Q: What does PBEsol give for the barium strontium oxide BaSr₂O₃ (Immm, no. 71)?
A: The lowest optical phonon at the zone centre (negative if imaginary) is -190.8 cm⁻¹, the mean electronic relative permittivity is 4.112 and the long-wavelength refractive index (mean over directions) is 2.028.

Q: What does HSE06 give for Br1 H2 I3 Tl2 (Fmm2, no. 42) ((001)-plane biaxial strain: +1%, cell clamped out of plane)?
A: The calculated band gap is 3.00 eV.

Q: What does HSE06+D3(BJ) give for the magnesium telluride MgTe (P3̄m1, no. 164)?
A: The calculated band gap is 2.70 eV.
As measured, MgTe (F-43m) has a band gap of 3.5 eV (quoted in the Experimental column of Table 1).

Q: What does PET-OMAD-S (machine-learned potential) give for the Ba-Rh-Pd compound Ba₂RhPd (R3m, no. 160) (+1.5% uniaxial deformation along [11̄00]) (remark: without LO-TO splitting)?
A: The highest zone-center phonon is 183 cm-1.

Q: What does r²SCAN give for the strontium tin sulfide SrSnS₃ (C2/m, no. 12)?
A: The lowest optical phonon at the zone centre (negative if imaginary) is -51.45 cm⁻¹.

Task: estimate the GAM result for the Ti-V-Al compound TiVAl₂ (P4/mmm, no. 123).
Answer: formation energy -0.34 eV/atom

Task: estimate the PBEsol result for the magnesium calcium oxide MgCa₄O₅ (I4/m, no. 87).
Answer: elastic constant C13 62.70 GPa, elastic constant C33 229.9 GPa, elastic constant C44 81.54 GPa, Poisson's ratio (Hill average) 0.220, longitudinal speed of sound in a polycrystal 8.185 km/s and transverse speed of sound in a polycrystal 4.905 km/s

Q: What does r²SCAN give for BeZn3Se2Te2 (Pmm2)?
A: The calculated band gap is 1.89 eV.

Task: estimate the AM05 result for Ca1 Ga2 S3 Se1 (P1, no. 1).
Answer: calculated band gap 2.84 eV

Task: estimate the AM05 result for the indium gallium aluminum antimonide In₃GaAl₂Sb₆ (Cm, no. 8) (remark: doubtful: it includes the strain energy of another functional's geometry).
Answer: energy of mixing from Ga2AlSb3 and In2AlSb3 in the Cm structure -0.023 meV/atom

Task: estimate the r²SCAN result for Cu2ZnGeTe4 (I-4) (-2% uniaxial strain along [100]).
Answer: energy relative to the unstrained cell 1.572 meV/atom and uniaxial stress, positive in tension -0.913 GPa

Q: What does HSE12s give for the calcium zirconium tin nitride Ca₂ZrSnN₄ (P2/m, no. 10) (at p = 2 GPa)?
A: The calculated smallest direct gap is 2.394 eV.

Q: What does PET-OMat-S (machine-learned potential) give for the lanthanum niobium oxide LaNbO₄ (I4₁/a, no. 88) (uniaxial ε_[001] = +3%, ε_⊥ = 0)?
A: The energy relative to the unstrained cell is 5.781 meV/atom and the uniaxial stress, positive in tension is 4.104 GPa.

Task: estimate the r²SCAN result for As3 P1 Se6 (Pm, no. 6) (remark: doubtful: the gap is so narrow that the bands may be inverted).
Answer: electron effective mass 0.14 m_e

Task: estimate the PET-MAD-S 1.6 (machine-learned potential) result for Pb2ZnSnTe4 (R3m).
Answer: volume 32.7 Å³/atom

Q: What does PBEsol give for the scandium zinc tin oxide Sc₂ZnSnO₆ (R3, no. 146)?
A: The bulk modulus is 169 GPa.

Task: estimate the r2SCAN+D3(BJ) result for the potassium telluride KTe (Pbam, no. 55) (ε_biax = -0.8% in the (001) plane).
Answer: calculated band gap 1.08 eV

Q: What does PBEsol give for the strontium cobalt silicide SrCoSi (P4/nmm, no. 129)?
A: The bulk modulus is 40 GPa.

Q: What does PBEsol give for ordered Na₀.₂₅Li₀.₅K₀.₂₅I (I4̄2m, no. 121)?
A: The bulk modulus is 12 GPa.

Task: estimate the SCAN+rVV10 result for ordered Hg₀.₂₅Zn₀.₇₅Se₀.₅Te₀.₅ (R3m, no. 160) (remark: doubtful: it includes the strain energy of another functional's geometry).
Answer: formation energy -0.44 eV/atom

Task: estimate the PBEsol result for Ca2PBr (R-3m).
Answer: density 3.025 g/cm³, mean distance to the nearest neighbour 2.892 Å, lattice constant a 4.179 Å, lattice constant c 20.80 Å and mean distance from the Br site to its 6 nearest neighbours 3.160 Å

Task: estimate the r²SCAN result for C1 Ge1 Si6 (R3m, no. 160) (at p = 5 GPa).
Answer: lowest optical phonon at the zone centre (negative if imaginary) 87.62 cm⁻¹

Task: estimate the PET-MAD-S 1.6+D3(BJ) (machine-learned potential) result for tetragonal rutile SnO₂ (applied [001]–[110] shear of +2.4%) (remark: without LO-TO splitting).
Answer: highest zone-center phonon 768 cm-1
When unstrained SnO2 (rutile, P42/mnm) is measured, the highest zone-centre phonon is 782 cm⁻¹ (single crystal, B2g).

Q: What does MACE-MPA-0 (machine-learned potential) give for the strontium magnesium oxide SrMg₄O₅ (C2/m, no. 12)?
A: The shear modulus (Hill average) is 66.85 GPa, the Young's modulus (Hill average) is 159.7 GPa, the highest zone-centre vibration of the computed cell is 584.6 cm⁻¹, the Poisson's ratio (Hill average) is 0.194, the longitudinal speed of sound in a polycrystal is 6.813 km/s and the transverse speed of sound in a polycrystal is 4.196 km/s.

Q: What does HSE06 give for the lithium zinc bromide Li₂ZnBr₄ (I4̄, no. 82)?
A: The formation energy is -1.46 eV/atom.

Q: What does HSE06 give for the Sr-Zr-Rh compound SrZrRh₂ (P4/mmm, no. 123)?
A: The lowest optical phonon at the zone centre (negative if imaginary) is 76.22 cm⁻¹.

Q: What does SCAN+rVV10 give for Al5 As4 In2 P3 (R3m, no. 160)?
A: The volume is 23.1 Å³/atom.

Q: What does GLLB-SC give for Sc3AlN4 (Cmmm) (-1.5% biaxial strain in the (001) plane, other dimensions held)?
A: The calculated smallest direct gap is 1.519 eV.

Q: What does MS2 give for ordered CdS₀.₇₅Se₀.₂₅ (I4/mmm, no. 139) (+2% uniaxial deformation along [100])?
A: The calculated band gap is 0.27 eV.

Q: What does LDA give for the niobium molybdenum aluminum carbide Nb₂MoAlC₂ (P6₃mc, no. 186)?
A: The formation energy is -0.52 eV/atom.

Q: What does PET-OMAD-S (machine-learned potential) give for cubic BaMoO₃ (-1% uniaxial deformation along [111])?
A: The energy relative to the unstrained cell is 0.813 meV/atom and the uniaxial stress, positive in tension is -2.048 GPa.

Task: estimate the GAM result for Ge1 Li2 Se2 Te1 (Imm2, no. 44).
Answer: electron effective mass 0.35 m_e